Simulation summary

Task: estimate the LDA result for Y₂Si₂O₇ (space group P2₁/m, no. 11) (remark: doubtful: it includes the strain energy of another functional's geometry).
Answer: formation energy -3.5 eV per atom

Task: estimate the HSE result for ZrIn2Al (space group I4/mmm).
Answer: second-order elastic constant C13 43.40 GPa, second-order elastic constant C33 171.9 GPa, second-order elastic constant C44 69.40 GPa, isotropic Poisson ratio (VRH) 0.209, longitudinal sound velocity vl (polycrystalline) 5.105 km s⁻¹ and aggregate shear-wave velocity VS 3.095 km s⁻¹

Q: What does r²SCAN give for Cu₂InGaTe₄ (space group I4̄2m, no. 121) (under biaxial strain of +1.5% in the (001) plane)?
A: The strain energy per atom is 2.610 meV per atom and the mean in-plane stress σ∥ (positive = tensile) is 0.953 GPa.

Q: What does GGA-PBEsol give for Ba2N2H (space group C2/c) (+2% biaxial strain in the (001) plane, other dimensions held)?
A: The DOS within ~0.2 eV of EF is 0.430 states/eV per atom, the strain energy per atom is 3.323 meV per atom and the mean in-plane stress σ∥ (positive = tensile) is 1.242 GPa.

Q: What does r²SCAN give for In₄Al₄NAs₇ (space group R3m, no. 160)?
A: The formation energy is -0.4 eV per atom.

Task: estimate the HSE result for half-Heusler ScPtSb.
Answer: cell volume per atom 21 Å³/atom

Task: estimate the r²SCAN result for Be₂CdZn₂S₅ (space group R3m, no. 160) (at 12 GPa).
Answer: volumetric change -11.46 %

Task: estimate the rev-vdW-DF2 result for Ca₅TeSe₄ (space group Immm, no. 71) (at 1.5 GPa).
Answer: cell volume per atom 26 Å³/atom

Task: estimate the r²SCAN result for Mg₃ZnO₄ (space group C2/m, no. 12) (at 6 GPa).
Answer: longest Mg–X distance (X = first-shell neighbor) 2.085 Å and volumetric change -3.134 %

Task: estimate the GGA-PBEsol result for Mg₅Cu₃ (space group Cmmm, no. 65).
Answer: cell volume per atom 17 Å³/atom

Q: What does optB88-vdW give for Y₂LuAlS₆ (space group R3, no. 146)?
A: The formation energy is -2.1 eV per atom.

Q: What does GGA-PBEsol give for Ca₃AlO (space group Pm3̄m, no. 221) (-1% [110] uniaxial strain) (remark: doubtful: the k-mesh, or the interpolation on it, may be too coarse)?
A: The cell volume per atom is 22 Å³/atom.

Q: What does r2SCAN+D4 give for BiInO3 (space group Pnma) (remark: doubtful: it includes the strain energy of another functional's geometry)?
A: The formation energy is -1.6 eV per atom.

Task: estimate the HSE result for KAlO₃ (space group P4mm, no. 99).
Answer: calculated E_gap 0.0 eV

Experiment gives unstrained CuAlS2 (I-42d) a highest zone-centre phonon of 446 cm⁻¹ (single crystal, 300 K, Raman scattering).
Task: estimate the HISS result for chalcopyrite CuAlS₂ (space group I4̄2d, no. 122) (under biaxial strain of +3% in the (110) plane) (remark: without LO-TO splitting).
Answer: top zone-centre optical mode 436 cm-1

Q: What does HLE17 give for Cd₂SnSSe₂ (space group P3m1, no. 156)?
A: The calculated smallest direct gap is 1.932 eV.

Q: What does SCAN give for TiNiCoAl (space group F-43m) (at 8 GPa)?
A: The calculated E_gap is 0.0 eV.

Task: estimate the GGA-PBEsol result for ZnZrF₆ (space group R3̄, no. 148) (-1.6% [0001] uniaxial strain).
Answer: cell volume per atom 16 Å³/atom

Task: estimate the r²SCAN result for CdSiGeO₅ (space group C2/c, no. 15).
Answer: calculated smallest direct gap 2.848 eV

Task: estimate the r2SCAN+rVV10 result for Y3C2 (space group R-3m).
Answer: DOS within ~0.2 eV of EF 0.272 states/eV per atom

Task: estimate the r2SCAN+SOC result for Mg₂Sb₂SeS₃I₂ (space group Cm, no. 8).
Answer: ΔH_mix relative to MgSbSe₂I (C2/m) and MgSbS₂I (C2/m) 1.472 meV per atom

Q: What does WC give for SrMgRh₂N₂ (space group P4/mmm, no. 123)?
A: The cell volume per atom is 16 Å³/atom.

Task: estimate the HSE result for RbPtO₆Br (space group P312, no. 149) (with the lattice vectors of RbPtO₆I).
Answer: calculated E_gap 2.5 eV

Q: What does MS1 give for ScPbIO₆ (space group P312, no. 149)?
A: The calculated E_gap is 2.2 eV.

Task: estimate the r²SCAN result for wolframite-type ScTaO4 (space group P2/c) (-2% uniaxial strain along [010]).
Answer: cell volume per atom 12 Å³/atom

Task: estimate the GGA-PBEsol result for RuNiCu (space group P3m1).
Answer: elastic Debye temperature θD 448.2 K

Task: estimate the GGA-PBEsol result for WMoCo₂ (space group Cmmm, no. 65) (with the lattice vectors of TaMoCo₂).
Answer: net spin moment 0.0 μ_B/atom

Q: What does PET-OMat-S (machine-learned potential) give for YNiGe (space group P6₃/mmc, no. 194) (remark: without LO-TO splitting)?
A: The top zone-centre optical mode is 231 cm-1.

Q: What does PET-OMAD-S (machine-learned potential) give for Ir2AgZn3 (space group Cmmm)?
A: The Voigt–Reuss–Hill shear modulus is 64.55 GPa, the E_VRH is 173.0 GPa, the isotropic Poisson ratio (VRH) is 0.340, the longitudinal sound velocity vl (polycrystalline) is 4.397 km s⁻¹, the aggregate shear-wave velocity VS is 2.163 km s⁻¹ and the elastic Debye temperature θD is 301.4 K.

Experimentally, YZn (Pm-3m) at ambient pressure has a volume of 22.56 Å³/atom (diffraction).
Task: estimate the GGA-PBEsol result for B2 YZn (at 1 GPa).
Answer: cell volume per atom 21 Å³/atom

Task: estimate the PET-OMat-S (machine-learned potential) result for LuScSe₂ (space group P4/mmm, no. 123).
Answer: lowest optical phonon frequency at Γ (imaginary shown as negative) -30.87 cm-1

Q: What does HSE give for ReCoGe (space group P6₃/mmc, no. 194) (remark: without LO-TO splitting)?
A: The top zone-centre optical mode is 271 cm-1.